{"compound": "tetragonal CdZrNi₂", "space_group": "P4/mmm, #123", "method": "GGA-PBEsol", "mean density of states in a window of roughly ±0.2 eV centred on EF [states/eV per atom]": 0.707, "Fermi-surface average of vF [10⁵ m/s]": 3.846, "arithmetic mean of the Voigt and Reuss shear moduli [GPa]": 46.05, "E_Hill [GPa]": 123.3, "elastic modulus C11 [GPa]": 170.4, "elastic modulus C12 [GPa]": 119.5}
{"compound": "trigonal LiCaYF₆", "space_group": "P3, #143", "method": "GGA-PBEsol", "bulk modulus [GPa]": 84}
{"compound": "cubic VMnAl₂", "space_group": "F4̄3m, #216", "method": "rSCAN", "remark": "doubtful", "electron band mass [m0]": 0.52}
{"compound": "fluorite-type chromium dioxide", "method": "GAM", "remark": "without LO-TO splitting", "highest Γ-point phonon frequency [1/cm]": 530, "experiment": "CrO2 (P42/mnm): highest zone-centre phonon = 682 cm⁻¹ (polarized Raman spectroscopy)"}
{"compound": "orthorhombic ordered In₀.₅Al₀.₅P₀.₅Sb₀.₅", "space_group": "Pmc2₁, #26", "method": "r²SCAN", "formation energy [eV atom⁻¹]": -0.33}
{"compound": "Cs3TaO8", "space_group": "I-42m", "method": "WC", "cell volume per atom [Å³/atom]": 18.0}
{"compound": "SnZnSe2", "space_group": "R3m", "system": "at 4 GPa", "method": "PET-OMat-S+D3(BJ) (machine-learned potential)", "remark": "without LO-TO splitting", "highest Γ-point phonon frequency [1/cm]": 250}
{"compound": "CuAgZnSiS4", "space_group": "I-4", "method": "HSE", "remark": "doubtful: it includes the strain energy of another functional's geometry", "formation energy [eV atom⁻¹]": -0.62}